Computed values

PbZn4S4Te in R3m, on the lattice of CdZn4S4Te by HSE06 -> computed min. direct gap 1.407 eV
cubic BAs in F-43m, +2% biaxial strain in the (110) plane, other dimensions held by HSE06 -> computed min. direct gap 3.806 eV, strain energy 12.64 meV per atom, average in-plane normal stress (+ tensile, − compressive) 7.218 GPa; vs measured: unstrained BAs (zinc blende, F-43m): smallest direct gap = 4.12 eV (300 K, spectroscopic ellipsometry)
rhombohedral CdPb3S3Se in R3m, No. 160, with the lattice vectors of MgPb3S3Se by HSE06 -> computed min. direct gap 1.090 eV
orthorhombic Na2Pd3O4 in Immm, No. 71, uniaxially strained by -2% along [001] by HSE06 -> computed min. direct gap 1.982 eV, strain energy 1.727 meV per atom, uniaxial stress (+ tensile, − compressive) -2.324 GPa
CdHg3Te4 in R3m by revM06 -> computed min. direct gap 1.363 eV
BaZnO2 in Cmcm, +2% biaxial strain in the (010) plane by HSE06 -> computed min. direct gap 3.744 eV
primitive-mixed CuAu Cu2ZnSnS4, (001)-plane biaxial strain: -1.2% by HSE06 -> computed min. direct gap 1.199 eV, strain energy 1.651 meV per atom, average in-plane normal stress (+ tensile, − compressive) -1.097 GPa
trigonal Ti2Sn3C5 in P3m1, No. 156 by LDA -> computed min. direct gap 1.542 eV
rhombohedral SnPS3 in R-3, No. 148, uniaxially strained by -1% along [11-20] by DD-r2SCANH -> computed min. direct gap 2.671 eV
monoclinic CsRbH4P2 in Pm, No. 6 by HSE06 -> computed min. direct gap 2.912 eV, harmonic mean of the directional hole effective masses 0.789 m_0
orthorhombic Mg2GeO4 in Imma, No. 74 by HISS+SOC -> computed min. direct gap 6.104 eV; vs measured: Mg2GeO4 (spinel, Fd-3m): optical gap = 5.1 eV (film, spectroscopic ellipsometry)
orthorhombic CdMgSTe in Pmm2, No. 25, (100)-plane biaxial strain: -2.25% by HSE06 -> computed min. direct gap 1.732 eV
rhombohedral CdGaSbTe in R3m, No. 160 by GW (G₀W₀@HSE06) -> computed min. direct gap 0.915 eV
rhombohedral MgCdZn3Te5 in R3m, No. 160 by HSE06 -> computed min. direct gap 1.881 eV
rhombohedral CaMgBiCl in R-3m, No. 166 by PBEsol+D3 -> computed min. direct gap 1.492 eV
cubic ordered Ba0.25Sr0.75O in Pm-3m, No. 221, under 2 GPa by N12-SX -> computed min. direct gap 3.956 eV